ordered AlP$_{0.5}$Sb$_{0.5}$ in R3m, No. 160, +1.6% biaxial strain parallel to (0001) | GGA-PBE (remark: without LO-TO splitting) | highest Γ-point phonon frequency 401 cm^-1
HfMo$_{2}$TiO$_{8}$ (hafnium molybdenum titanium oxide) in P2/m, No. 10 | GGA-PBEsol | net spin moment 0.33 Bohr magnetons per atom
SnSiSe4 in Fmm2 | GGA-PBE | volume per atom 34.6 Å³/atom
intermetallic TiRu$_{3}$Al$_{6}$ in Amm2, No. 38, (010)-plane biaxial strain: +2%, cell clamped out of plane | GGA-PBE | mean density of states in a window of roughly ±0.2 eV centred on E$_{F}$ 0.436 states/eV per atom
Pt6HgSn in R-3m | SevenNet-l3i5 (machine-learned potential) | volume per atom 17.0 Å³/atom
Ge$_{5}$Si$_{7}$ in P3m1, No. 156, -1% uniaxial deformation along [1$\bar{1}$00] | r²SCAN | computed VBM–CBM gap 0.22 eV
pyrochlore Lu$_{2}$Ti$_{2}$O$_{7}$ | GGA-PBEsol | computed VBM–CBM gap 2.55 eV
Sr2RuSnO6 (strontium ruthenium tin oxide) in I4/m, tetragonal, under uniaxial strain of -0.8% in the [001] direction | GGA-PBE | ⟨ε$_{⊥}$⟩ 0.266 %
intermetallic CdMgAuSn in F$\bar{4}$3m, No. 216 | PET-MAD-S 1.6 (machine-learned potential) | elastic constant C$_{11}$ 32.62 GPa | elastic constant C$_{12}$ 67.10 GPa | elastic constant C$_{44}$ -20.74 GPa
intermetallic AuZn in Pm$\bar{3}$m, No. 221, in the MnZn lattice | WC | mean density of states in a window of roughly ±0.2 eV centred on E$_{F}$ 0.202 states/eV per atom | ⟨v$_{F}$⟩ 15.49 10⁵ m/s
intermetallic Ti$_{3}$TaCo$_{12}$ in R$\bar{3}$m, No. 166 | GGA-PBE | mean density of states in a window of roughly ±0.4 eV centred on E$_{F}$ 1.206 states/eV per atom
PbSiH$_{8}$ in Amm2, No. 38 | GGA-PBE (remark: doubtful: it relaxed to a cell whose proportions differ from the given one's by over 8%) | formation energy per atom 0.31 eV atom⁻¹
ordered Ge$_{0.5}$Si$_{0.5}$O$_{2}$ in Cmmm, No. 65, +1% biaxial strain parallel to (001) | GGA-PBEsol | wavenumber of the lowest-lying optical phonon at the Brillouin zone centre (negative if imaginary) 184.8 cm^-1 | ⟨ε$_{∞}$⟩ 3.911
NbWS3Te in P3m1, +1.5% biaxial strain in the (0001) plane | PBE+D3(BJ) | computed VBM–CBM gap 0.00 eV
TaNb$_{3}$AsP$_{3}$ in Pmm2, No. 25, -0.75% uniaxial deformation along [100] | GGA-PBEsol | longest Ta bond length in the first coordination shell 2.536 angstrom | ⟨ε$_{⊥}$⟩ 0.245 %
Ba$_{2}$RuTaO$_{6}$ (barium ruthenium tantalum oxide) in Fm$\bar{3}$m, No. 225 | MACE-MPA-0 (machine-learned potential) | isotropic aggregate V$_{P}$ 5.701 km/s | aggregate shear-wave velocity V$_{S}$ 2.970 km/s | Debye temperature Θ$_{D}$ from the average sound velocity 412.2 K
half-Heusler MgCuSb in F$\bar{4}$3m, No. 216 | r²SCAN | volume per atom 19.7 Å³/atom [lab value: volume 19.55 Å³/atom (diffraction)]
baddeleyite-type HfO$_{2}$ | revPBE | computed smallest direct gap 4.150 eV [lab value: smallest direct gap 5.61 eV (monoclinic, powder, 300 K, diffuse reflectance)]
GeBi$_{2}$Se$_{2}$Te$_{2}$ in R$\bar{3}$m, No. 166 | GGA-PBEsol | mean density of states in a window of roughly ±0.2 eV centred on E$_{F}$ 0.412 states/eV per atom
BiRuFe$_{2}$O$_{6}$ (bismuth ruthenium iron oxide) in R3, No. 146, shear strain of +1.8% between the [0001] and [1$\bar{1}$00] directions | GGA-PBE | computed VBM–CBM gap 0.00 eV
antifluorite Mg2Ge in Fm-3m | PBE+rVV10L | volume per atom 22.0 Å³/atom
wurtzite ZnSe in P6$_{3}$mc, No. 186, +1.5% biaxial strain parallel to (0001) | rSCAN | ΔE vs. the undeformed cell 3.731 meV/atom | mean in-plane stress (negative in compression) 1.973 GPa
Mo$_{3}$S$_{4}$Se$_{2}$ in P3m1, No. 156 | SCAN (remark: doubtful: it includes the strain energy of another functional's geometry) | formation energy per atom -0.58 eV atom⁻¹
ordered GeS$_{1.5}$Se$_{0.5}$ in P3m1, No. 156 | PBE+D3(BJ) (remark: doubtful: the cell is unstable against strain in DFT) | Hill shear modulus 8.69 GPa | E$_{VRH}$ 24.34 GPa | elastic constant C$_{11}$ 102.8 GPa | elastic constant C$_{12}$ 79.26 GPa | elastic constant C$_{13}$ 14.73 GPa | elastic constant C$_{33}$ 35.11 GPa
SbNbO4 in Pnna | GGA-PBEsol | mass per unit volume 5.671 g/cc | mean distance to the closest neighbouring atom 1.943 angstrom | length of lattice vector a 5.574 angstrom | b lattice parameter 11.82 angstrom | c 4.956 angstrom | ⟨d⟩ from the Sb site to its 4 NNs 2.128 angstrom [lab value: SbNbO4 (stibiocolumbite, Pna21): density 5.68 g/cm³ (calculated from unit cell, X-ray)]
chalcopyrite CdGeP$_{2}$, -1.5% uniaxial deformation along [100] | PET-MAD-S 1.6+D3(BJ) (machine-learned potential) | ΔE vs. the undeformed cell 1.019 meV/atom | uniaxial stress (tension positive) -0.935 GPa
Mn$_{2}$CoNiSb$_{2}$ (manganese cobalt nickel antimonide) in R3m, No. 160, -0.8% biaxial strain parallel to (11$\bar{2}$0) | MACE-MPA-0 (machine-learned potential) | ΔE vs. the undeformed cell 1.500 meV/atom | mean in-plane stress (negative in compression) -1.796 GPa
NaBrF$_{2}$ in R$\bar{3}$m, No. 166 | GW (G₀W₀@PBE) | computed smallest direct gap 6.829 eV
ordered WSe$_{1.5}$Te$_{0.5}$, 2D sheet, isotropic in-plane strain of -2% | LDA+SOC (remark: doubtful) | electron affinity 4.07 eV
intermetallic FeNi$_{4}$ in C2/m, No. 12, [100] axis strained by +1.6%, remaining dimensions unchanged | GGA-PBE | net spin moment 1.02 Bohr magnetons per atom [lab value: unstrained Fe0.2Ni0.8 (alloy, Fm-3m): saturation moment per atom 1.04 μB]
VO$_{2}$(R), ferromagnetic configuration | r²SCAN | mean density of states in a window of roughly ±0.4 eV centred on E$_{F}$ 0.467 states/eV per atom | spin polarization near the Fermi level 99.56 % | maximum spin magnetic moment on a single atom 1.128 μB
BaAgAs in P63/mmc, +3% biaxial strain in the (10-10) plane | GGA-PBEsol | ΔE vs. the undeformed cell 14.16 meV/atom | mean in-plane stress (negative in compression) 2.681 GPa